DFT results

| Crystal | Symmetry | System | Functional | Remark | Result | experiment |
|---|---|---|---|---|---|---|
| Ti3Si | Fm-3m | - | HSEsol | - | net magnetic moment μ 0.5 Bohr magnetons per atom | - |
| Sc2MoS | R-3m | - | DFT-r2SCAN | - | ρ 4.840 g/cc; mean nearest-neighbour (NN) spacing 2.664 angstrom; lattice parameter a 3.337 angstrom; unit-cell parameter c 23.26 angstrom; Mo-site bond length averaged over the 6 nearest neighbours 2.881 angstrom | - |
| Ba₄CoPdSr₆ | #47 | - | MACE-MPA-0 (machine-learned potential) | - | B0 14 GPa | - |
| Ga₄InN₅ | #8 | pressure: 6 GPa | r²SCAN+rVV10 | - | computed Eg^dir 1.517 eV | In0.20Ga0.80N (alloy, P63mc): band gap = 2.4 eV (film, 298 K, n-type, corrected for Fermi energy using interpolated electron mass, resonant Raman scattering) |
| Ba₂CuO₃ | #71 | - | DFT (LDA) | - | D(E) averaged from about 0.2 eV below to about 0.2 eV above EF 0.111 states/eV per atom | - |
| AgGdOSe | #129 | - | DFT-r2SCAN | - | B0 82 GPa | - |
| CCdMnSc₂ | #123 | in the unit cell of Sc₂MnAuC | SOGGA | - | maximum local spin moment 0.002 μB | - |
| Be₃Cd₃Se₂Te₄ | #8 | - | DFT-HSE06 | - | formation energy from the elements -0.6 eV per atom | - |
| IrKSe₂ | #166 | - | DFT-r2SCAN | - | V/N 23 Å3/atom | - |
| BrCd₂Cl₃O₄Pb₄ | #1 | -0.75% biaxial strain parallel to (010) | DFT (LDA) | - | hole effective mass mh* harmonically averaged over directions 1.136 mₑ | - |
| marcasite iron ditelluride | #58 | - | DFT-PBEsol | - | V/N 20 Å3/atom | volume = 21.44 Å³/atom (diffraction) |
| CuAu-ordered AsGa₂P | - | - | DFT-PBEsol | - | computed energy gap 1.0 eV | AsGa2P (alloy, F-43m): band gap = 2.0 eV (300 K) |
| Bi₂KO₆Ru | #146 | -3.6% biaxial strain parallel to (0001) | GAM | doubtful | strain-induced change in total energy 10.97 meV atom⁻¹; average in-plane normal stress (+ tensile, − compressive) -3.897 GPa | - |
| CsH₃Sr | #221 | - | DFT-PBEsol | without LO-TO splitting | ω_max(Γ) 1060 1/cm | - |
| CuIO₆Sr | #149 | - | MACE-MPA-0 (machine-learned potential) | - | V/N 14 Å3/atom | - |
| Ir₃MoNi₂ | #12 | - | DFT-PBEsol | - | Ni-site bond length averaged over the 12 nearest neighbours 2.639 angstrom | - |